At the PET-OMat-S (machine-learned potential) level, orthorhombic ordered SrSe0.25Te0.75 [Cmmm, No. 65] shows a formation energy from the elements of -1.81 eV per atom.
According to MACE-MPA-0 (machine-learned potential), hexagonal AsLiRu [P-62m, No. 189] has a formation energy from the elements of -0.39 eV per atom.
At the r²SCAN+D3(BJ) level, trigonal GeSbScSe [P3m1, No. 156] shows a formation energy from the elements of -0.68 eV per atom.
According to r²SCAN, Cd3ZnS3Te [R3m] has a formation energy from the elements of -0.75 eV per atom.
According to MS-B86bl, CsCl-type CoZr (remark: not the ground state) has a formation energy from the elements of -0.42 eV per atom. Experimentally, it has a formation enthalpy of -71.6 kJ/mol, or -0.371 eV/atom (298 K, direct synthesis calorimetry).
At the GGA-PBEsol level, LaCuSn [F-43m] shows a formation energy from the elements of -0.61 eV per atom.
According to SevenNet-l3i5 (machine-learned potential), orthorhombic MgO3Sn [Pnma, No. 62] has a formation energy from the elements of -2.01 eV per atom.
At the SevenNet-l3i5 (machine-learned potential) level, tetragonal HgMgTe4Zn2 [P-4m2, No. 115] shows a formation energy from the elements of -0.50 eV per atom.